DFT results

| crystal | space group | case | method | remark | result | experiment |
|---|---|---|---|---|---|---|
| LiAgIn2S4 | No. 82 | - | WC | - | electron band mass 0.18 m_e | - |
| Lu4Ti3O12 | No. 148 | -3% biaxial strain in the (0001) plane | optB88-vdW | doubtful | direction-averaged hole mass mh (harmonic mean) 1.758 m_e | - |
| Pb2Bi | No. 191 | - | RPBE+SOC | - | cell volume per atom 34 Å³ per atom | - |
| BeZnO2 | No. 156 | - | DFT (PBEsol) | - | theoretical band-gap energy 2.1 eV | - |
| ordered Sn0.25Si0.75O2 | No. 5 | - | DFT (PBE) | - | theoretical lowest direct bandgap 3.445 eV | - |
| Sn2C3 | No. 166 | - | r2SCAN meta-GGA | - | average DOS within approximately ±0.2 eV of the Fermi level 0.230 states/eV per atom | - |
| rock-salt PbSe | Fm-3m | - | r2SCAN meta-GGA | - | cell volume per atom 29 Å³ per atom | volume 28.67 Å³/atom (298 K, diffraction) |
| Se | Pm-3m | - | r2SCAN+D4 | - | average DOS within approximately ±0.2 eV of the Fermi level 0.462 states/eV per atom; mean magnitude of the group velocity on the Fermi surface 16.75 10⁵ m/s | - |
| CaSc2Si2 | No. 99 | - | GW (G₀W₀@PBE) | - | theoretical band-gap energy 0.7 eV | - |
| cubic perovskite BaTiO3 | - | - | r2SCAN meta-GGA | - | theoretical band-gap energy 2.2 eV | band gap 3.41 eV (thermal gap from high-temperature equilibrium conductivity (above 600 C), conductivity minimum vs PO2) |
| Li2InPTe | No. 123 | - | PET-OMat-S (machine-learned potential) | - | cell volume per atom 22 Å³ per atom | - |
| MnTiS2Br2 | No. 25 | - | rev-vdW-DF2 | - | cell volume per atom 22 Å³ per atom | - |
| ordered Cd0.375Zn0.625S | No. 156 | - | DFT (PBEsol) | - | formation enthalpy -0.7 eV atom⁻¹ | - |
| Ga3As2Sb | No. 156 | on the lattice of In3As2Sb | DFT (PBEsol) | - | K0 19 GPa | - |
| Rb4PtPdF12 | R-3m | - | rev-vdW-DF2 | - | cell volume per atom 17 Å³ per atom | - |
| Hf2S | P63/mmc | at 4 GPa | r2SCAN meta-GGA | - | theoretical band-gap energy 0.0 eV | - |